Compound  Space group  Case  experiment  Theory  Remark  Result
CdAlF6  R-3  -  -  LDA  -  DOS within ~0.2 eV of EF 1.232 states/eV per atom
CaAg2Ga4  I4/mmm  -  -  r2SCAN+SOC  -  ΔHf -0.14 eV/atom
AlSc2Ga2N5  R-3m  -  -  r2SCAN  -  minimum optical phonon frequency ω_min at the Γ point (imaginary modes negative) 98.50 cm-1; 300 K lattice thermal conductivity (LTC) transverse to the c axis 8.872 W m⁻¹ K⁻¹
Mg4CdSSe4  Imm2  -  -  r2SCAN  -  ΔHf -1.35 eV/atom
AgZn2Al  I-4m2  -  -  PBEsol  -  mean atomic volume 15.2 Å³ per atom
Ba2CaO3  C2/c  -  -  PBEsol  -  minimum optical phonon frequency ω_min at the Γ point (imaginary modes negative) 45.24 cm-1; mean clamped-ion dielectric constant 4.070; long-wavelength index of refraction (isotropic average) 2.017
Mg3ZnO4  P-43m  at 16 GPa  -  r2SCAN  -  a-axis length 4.410 Å; density 3.917 g/cm3; mean NN distance 1.906 Å; distance from magnesium to the closest atom in its first coordination shell 1.902 Å; maximum first-shell Mg–neighbour separation r_max 1.902 Å; dilatation ΔV/V -9.289 %
LaNiZn  P4/nmm  -  -  PBEsol  -  ρ(300 K) 32.8 μΩ·cm
In5PAs2Sb2  C2/m  -  -  r2SCAN  -  a-axis length 13.71 Å; unit-cell parameter b 4.054 Å; unit-cell edge length c 10.34 Å; density 6.719 g/cm3; mean NN distance 2.821 Å; lattice parameter β (conventional cell) 120.9 degrees
Lu2Si2O7  P21/c  -  -  LDA  doubtful  hole conductivity effective mass (directional harmonic mean) 1.830 mₑ
Pt2Si3  P63/mmc  -  -  PET-OMat-S (machine-learned potential)  without LO-TO splitting  highest optical phonon frequency at Γ 324 cm-1
Ti2VCu  P42/mmc  at the lattice parameters of Ti2VAu  -  PBEsol  without LO-TO splitting  highest optical phonon frequency at Γ 323 cm-1
TaNb3As2P2  Cm  -1.2% biaxial strain in the (001) plane  -  MACE-MPA-0 (machine-learned potential)  -  E(ε) − E(0) 5.292 meV atom⁻¹; average in-plane stress (tensile positive) -4.347 GPa
GdSnN  P4/nmm  pressurized to 0.5 GPa  -  PBEsol  -  DOS within ~0.2 eV of EF 0.480 states/eV per atom; degree of spin polarisation around EF 18.58 %; max. atomic spin moment ms 6.751 Bohr magnetons
BaCu2Se2  I41/amd  -  BaCu2Se2 (Pnma): band gap = 1.63 eV (diffuse reflectance)  LDA  -  computed lowest direct bandgap 1.230 eV
NaGaH  R-3m  -  -  MACE-MPA-0 (machine-learned potential)  -  VRH shear modulus G 17.38 GPa; polycrystalline Young's modulus (Hill) 43.76 GPa; elastic stiffness c11 55.23 GPa; elastic stiffness c12 22.46 GPa; elastic stiffness c13 19.07 GPa; elastic stiffness c33 43.32 GPa
TiPtS2Se2  P-3m1  -  -  r2SCAN+D3(BJ)  -  minimum optical phonon frequency ω_min at the Γ point (imaginary modes negative) 33.05 cm-1
AsSeCl  C2/m  pressurized to 4 GPa  -  rVV10  -  maximum first-shell Se–neighbour separation r_max 2.579 Å; dilatation ΔV/V -9.634 %
ScBi3S6  R-3  -  -  HSE06  -  computed band-gap energy 2.43 eV
Cd2HgSSe2  Cmc21  -  -  r2SCAN+D3(BJ)  doubtful: it includes the strain energy of another functional's geometry  ΔHf -0.57 eV/atom
K2Mg3SiP4  C222  -  -  PBEsol  -  mean atomic volume 23.7 Å³ per atom
TaCo2Al  Fm-3m  -2.25% biaxial strain in the (001) plane, other dimensions held  unstrained TaCo2Al (Fm-3m): ordered moment = 0.75 μB (for Co)  r2SCAN+rVV10  -  DOS within ~0.2 eV of EF 0.202 states/eV per atom; mean carrier speed at the Fermi energy 4.865 10⁵ m/s; degree of spin polarisation around EF 100 %; max. atomic spin moment ms 1.129 Bohr magnetons; E(ε) − E(0) 21.46 meV atom⁻¹; average in-plane stress (tensile positive) -12.45 GPa
GeSiO4  P2221  on the lattice of SnSiO4  -  PBEsol  -  computed lowest direct bandgap 3.724 eV
Cd4MgBeS2Se4  Cm  -  -  PBEsol  -  ΔHf -0.72 eV/atom